Calculated properties

Compound & Symmetry & Case & Method & Remark & Result & measured \\
\hline
TaV5Rh2 & P-4m2 & - & rVV10 & - & formation energy -0.26 eV atom⁻¹ & - \\
Ca4SSe3 & Cmmm & - & DFT (r2SCAN) & - & volume 25.4 Å³ per atom & - \\
SrMgPd$_{2}$Zn & I$\bar{4}$m2 & - & PET-MAD-S 1.6 (machine-learned potential) & - & elastic tensor component C$_{44}$ 26.96 GPa; Voigt-Reuss-Hill Poisson ratio ν$_{VRH}$ 0.340; polycrystalline longitudinal sound velocity 3.927 km/s; polycrystalline transverse sound velocity 1.932 km/s; Debye temperature from elastic constants 235.1 K & - \\
Ta$_{3}$W$_{2}$Co & P4/mmm & in the Ta$_{3}$W$_{2}$Mo lattice & hybrid DFT (HSE06) & - & lowest zone-center optical phonon frequency (negative if imaginary) 61.89 cm^-1 & - \\
TiTaPd2Si2 & Amm2 & on the lattice of TiTaNi2Si2 & DFT (PBEsol) & without LO-TO splitting & top zone-centre optical mode 423 cm^-1 & - \\
LaRh$_{2}$Si$_{2}$C & I4/mmm & in the LaRh$_{2}$Si$_{2}$N lattice & DFT (r2SCAN) & - & mean nearest-neighbour (NN) spacing 2.131 Å; average of the 2 shortest interatomic distances from the C site 1.759 Å & - \\
Sr$_{2}$AuCu & R3m & - & hybrid DFT (HSE06) & doubtful: it includes the strain energy of another functional's geometry & formation energy -0.39 eV atom⁻¹ & - \\
Cu$_{2}$HgGeS$_{2}$Se$_{2}$ & Fmm2 & - & PET-OMAD-S (machine-learned potential) & - & shear modulus (VRH average) 22.78 GPa; polycrystalline Young's modulus (Hill) 61.53 GPa; Voigt-Reuss-Hill Poisson ratio ν$_{VRH}$ 0.350; polycrystalline longitudinal sound velocity 4.012 km/s; polycrystalline transverse sound velocity 1.925 km/s; Debye temperature from elastic constants 233.5 K & - \\
MgSnSe2 & P-3m1 & - & DFT (r2SCAN) & without LO-TO splitting & top zone-centre optical mode 255 cm^-1 & - \\
HgCdSTe & P3m1 & - & DFT (PBEsol) & - & volume 29.6 Å³ per atom & - \\
ScRhIn5 & P4/mmm & - & DFT (PBEsol) & - & calculated E$_{g}$ 0.00 eV & - \\
L10 AuPd & - & - & DFT (LDA) & - & near-Fermi-level density of states (DOS, window half-width ≈ 0.4 eV) 0.842 states/eV per atom & - \\
ordered Ge$_{0.5}$Si$_{0.5}$O$_{2}$ & Cmmm & - & PBEsol on HSE06 bands+SOC & - & isotropically averaged electron mobility μ$_{e}$ at 300 K 349.0 cm²/Vs & - \\
IrRhPt10 & I4/mmm & - & r2SCAN+SOC & - & near-Fermi-level density of states (DOS, window half-width ≈ 0.4 eV) 1.350 states/eV per atom & - \\
LaYAuZn & P4mm & - & DFT (PBEsol) & - & elastic tensor component C$_{13}$ 55.06 GPa; elastic tensor component C$_{33}$ 98.17 GPa; elastic tensor component C$_{44}$ 31.36 GPa; direction-averaged ω$_{p}$ 3.731 eV; ħω_p,ab 3.966 eV; intraband plasma energy for polarisation parallel to the c axis 3.210 eV & - \\
ZrNb$_{3}$Al$_{2}$C$_{2}$ & P3m1 & - & PET-OMAD-S (machine-learned potential) & - & bulk modulus B$_{0}$ 149 GPa & - \\
dhcp Pd & P6$_{3}$/mmc & - & LDA+SOC & - & volume 14.2 Å³ per atom & Pd (Fm-3m): volume = 14.75 Å³/atom (diffraction) \\
Ca$_{2}$Mn$_{2}$Ge$_{2}$C & C2/m & - & hybrid DFT (HSE06) & doubtful & formation energy -0.21 eV atom⁻¹ & - \\
Ir$_{4}$Bi$_{4}$TeSe$_{3}$ & R3 & - & DFT (PBEsol) & without LO-TO splitting & top zone-centre optical mode 211 cm^-1 & - \\
NaYSeTe & R3m & - & WC & - & volume 27.7 Å³ per atom & - \\
Hf$_{6}$N$_{2}$O & P$\bar{3}$1m & - & WC & - & calculated E$_{g}$ 0.00 eV & - \\
InGaS2 & P21/m & +0.8% biaxial strain in the (010) plane & MACE-MPA-0 (machine-learned potential) & - & lowest zone-center optical phonon frequency (negative if imaginary) 27.64 cm^-1 & - \\
Hf2ZrInC & P4/mmm & - & DFT (PBEsol) & - & elastic tensor component C$_{33}$ 278.1 GPa; elastic tensor component C$_{44}$ 66.07 GPa; direction-averaged ω$_{p}$ 3.329 eV; ħω_p,ab 3.234 eV; intraband plasma energy for polarisation parallel to the c axis 3.510 eV; ρ × λ (directional average) 18.15 10⁻¹⁶ Ω m² & - \\
HfAl$_{2}$Mn$_{3}$ & P4/mmm & +1.8% [100]/[001] shear strain & PBEsol+SOC & - & magnetic moment per atom 1.22 μB/atom & - \\